PBE+U run on tetragonal AuNi3O4 (P4_2mc, no. 105) finished: E_f = -0.50 eV atom⁻¹
rigid-ion Morse (force field) run on cubic TiSnBa2O6 (Fm-3m, no. 225), under uniaxial strain of -3% in the [110] direction finished: volume = 13.2 Å3/atom
PET-OMAD-S (machine-learned potential) run on wolframite-type scandium niobate (P2/c, no. 13), biaxially strained by -2% in the (001) plane finished: volume = 11.2 Å3/atom
GGA-PBEsol run on MgY2NiCd (Cmmm), on the lattice of MgY2NiCu finished: mean nearest-neighbour (NN) spacing = 2.719 Å, mean bond length between the Cd site and its 9 nearest neighbours = 2.972 Å
HSE06@PBE run on monoclinic Sn5MgO6 (Cm, no. 8), pressure: 3 GPa finished: calculated minimum vertical band gap = 1.447 eV
PET-OMat-S (machine-learned potential) run on trigonal Ni5Fe (P-3m1, no. 164) (remark: without LO-TO splitting) finished: highest optical phonon frequency at Γ = 300 cm⁻¹
GGA-PBEsol run on trigonal SnSi4C5 (P3m1, no. 156), under uniaxial strain of +4.5% in the [11-20] direction (remark: without LO-TO splitting) finished: highest optical phonon frequency at Γ = 901 cm⁻¹
MACE-MPA-0 (machine-learned potential) run on hexagonal manganese bismuth (MnBi) (P6_3/mmc, no. 194) finished: volume = 22.6 Å3/atom [experimental value: volume = 24.50 Å³/atom (diffraction)]
GGA-PBEsol run on rhombohedral manganese orthotellurate (Mn3TeO6) (R-3, no. 148), biaxially strained by -2.25% in the (11-20) plane (remark: not the ground state) finished: total magnetic moment per atom = 1.50 Bohr magnetons per atom
GGA-PBE run on trigonal GaInSb2 (P3m1, no. 156), biaxially strained by -2% in the (0001) plane finished: volume = 32.2 Å3/atom
revTPSS run on tetragonal Al2PtCo (P4/mmm, no. 123) finished: total magnetic moment per atom = 0.20 Bohr magnetons per atom
DFT-LDA run on trigonal La2NAs (P3m1, no. 156) finished: m_h* (harmonic average over directions) = 0.786 m0
PBE+rVV10L run on CuAgInGaO4 (P3m1) finished: DOS at the Fermi level = 0.052 states/eV per atom
WC run on cubic TiSc3N4 (Pm-3m, no. 221) (remark: without LO-TO splitting) finished: highest optical phonon frequency at Γ = 568 cm⁻¹
r2SCAN meta-GGA run on orthorhombic Ti2SnO6 (C222, no. 21) (remark: doubtful: it includes the strain energy of another functional's geometry) finished: E_f = -2.61 eV atom⁻¹
SevenNet-0 (machine-learned potential) run on cubic WHfEuLiO6 (F-43m, no. 216) finished: volume = 13.3 Å3/atom
GGA-PBE run on monoclinic VTaSe5 (Pm, no. 6) finished: ρ = 4.339 g/cm3, mean nearest-neighbour (NN) spacing = 2.314 Å, lattice constant a = 7.265 Å, unit-cell edge length b = 3.917 Å, length of lattice vector c = 9.050 Å, β angle of the conventional unit cell = 111.4 deg
r2SCAN meta-GGA run on orthorhombic Ti2ZrPb3O9 (Pmm2, no. 25), biaxially strained by +2% in the (010) plane finished: maximum first-shell O–neighbour separation r_max = 2.107 Å, out-of-plane strain normal to (010) = -1.377 %
PET-MAD-S 1.6 (machine-learned potential) run on In3Al3P3Sb2As (P1) finished: B_0 = 59 GPa
GW (G0W0@PBEsol) run on SiGe (P3m1) finished: calculated energy band gap = 0.97 eV [experimental value: Si0.5Ge0.5 (alloy, amorphous): optical gap = 1.43 eV (film, hydrogenated a-Si,Ge:H, about 50 at.% Ge, magnetron sputtered, Tauc plot)]
MACE-MPA-0+D3(BJ) (machine-learned potential) run on cubic Sc4ZnCdO8 (F-43m, no. 216) finished: wavenumber of the lowest-lying optical phonon at the Brillouin zone centre (negative if imaginary) = 113.0 cm⁻¹
DFT-LDA run on monoclinic CoRuSi2 (P2_1, no. 4) (remark: doubtful: it includes the strain energy of another functional's geometry) finished: E_f = -0.67 eV atom⁻¹
r2SCAN meta-GGA run on monoclinic NiPt2CoSi4 (Pm, no. 6), -3% biaxial strain parallel to (010), zero out-of-plane strain finished: calculated energy band gap = 0.00 eV
DFT-LDA run on orthorhombic WNb3S8 (Imm2, no. 44) finished: calculated energy band gap = 0.00 eV
GLLB-SC run on rhombohedral SnBaTe2 (R-3m, no. 166) finished: electron effective mass = 0.24 m0
RPBE run on tetragonal AlFeMo (I4mm, no. 107) finished: average DOS within approximately ±0.2 eV of the Fermi level = 0.762 states/eV per atom, average v_F = 2.808 10⁵ m/s
r2SCAN+rVV10 run on cubic ScMg3 (Pm-3m, no. 221) finished: volume = 22.8 Å3/atom
HSEsol run on AgInBr4 (P3m1) finished: calculated energy band gap = 0.00 eV
LAK run on orthorhombic Zn4AuMn3 (Cmmm, no. 65) finished: average DOS within approximately ±0.2 eV of the Fermi level = 0.529 states/eV per atom, spin polarization near the Fermi level = -37.60 %, largest local spin magnetic moment μ_spin = 3.720 Bohr magnetons
HSE06 hybrid DFT run on monoclinic TiHfCl8 (P2, no. 3), under uniaxial strain of +1.5% in the [001] direction finished: calculated minimum vertical band gap = 3.708 eV
GGA-PBE run on trigonal Hg2Cd2S3Se (P3m1, no. 156) finished: B_0 = 49 GPa
PET-OMat-S (machine-learned potential) run on trigonal AlMoTi (P3m1, no. 156) (remark: without LO-TO splitting) finished: highest optical phonon frequency at Γ = 309 cm⁻¹